DFT results

Q: What does DFT-r2SCAN give for ScNi2BeZn2 (P6/mmm)?
A: The volume is 13 Å³ per atom.

Task: estimate the r²SCAN+rVV10 result for TlMgBr3 (Pnma, #62).
Answer: volume 28 Å³ per atom

Q: What does DFT-r2SCAN give for Al2CrO4 (Imma, #74)?
A: The volume is 10 Å³ per atom.

Task: estimate the r²SCAN+U result for Fe3TiO6 (P-1, #2).
Answer: volume 11 Å³ per atom

Task: estimate the r²SCAN+rVV10 result for AgHgSBr (Pmma, #51).
Answer: volume 26 Å³ per atom

Task: estimate the DFT-r2SCAN result for Sc2MnFeSi2 (Pmc21).
Answer: volume 16 Å³ per atom

Task: estimate the DFT-PBE result for RbAg3Se2 (C2/m, #12).
Answer: volume 26 Å³ per atom
As measured, RbAg3Se2 (C2/m) has a volume of 24.75 Å³/atom (diffraction).

Q: What does r²SCAN+rVV10 give for CsTi3Bi5 (P6/mmm, #191)?
A: The volume is 30 Å³ per atom.

Task: estimate the DFT-r2SCAN result for Cs2MnFe2Se4 (Ibam, #72).
Answer: volume 28 Å³ per atom

Task: estimate the DFT-PBE result for Rb2Li3AlS4 (C222, #21).
Answer: volume 23 Å³ per atom

Q: What does DFT-r2SCAN give for MnPb8O (Pmmn, #59)?
A: The volume is 28 Å³ per atom.

Task: estimate the DFT-r2SCAN result for RbCoMnS3 (C2221, #20).
Answer: volume 24 Å³ per atom

Q: What does r²SCAN+D4 give for P2NH3I4 (P1, #1)?
A: The volume is 27 Å³ per atom.

Q: What does r²SCAN+rVV10 give for SrGa2Te4 (I422, #97)?
A: The volume is 33 Å³ per atom.
Experiment gives SrGa2Te4 (Cccm) a volume of 32.54 Å³/atom (diffraction).

Q: What does DFT-r2SCAN give for Sr2ZrF8 (I-42m, #121)?
A: The volume is 16 Å³ per atom.

Task: estimate the LAK result for Li3AlP2 (Ibam).
Answer: volume 17 Å³ per atom

Q: What does DFT-PBE give for Na4LiIBr4 (Cmc21, #36)?
A: The volume is 29 Å³ per atom.

Task: estimate the DFT-r2SCAN result for Ba3In2P4 (C2/c, #15).
Answer: volume 30 Å³ per atom

Q: What does DFT-PBE give for La3Y3ScPd3 (P63mc, #186)?
A: The volume is 28 Å³ per atom.

Q: What does DFT-PBE give for LaCoAl4 (Pmma, #51)?
A: The volume is 18 Å³ per atom.
Experiment gives it a volume of 18.40 Å³/atom (diffraction).

Q: What does r²SCAN+rVV10 give for MgSn3Br8 (R-3m, #166)?
A: The volume is 32 Å³ per atom.

Task: estimate the DFT-r2SCAN result for Mn2Pt2Al (I4/mmm).
Answer: volume 15 Å³ per atom

Q: What does HSEsol give for RbKS (Pnma, #62)?
A: The volume is 31 Å³ per atom.

Task: estimate the rev-vdW-DF2 result for LiBiTe2 (I41/amd).
Answer: volume 30 Å³ per atom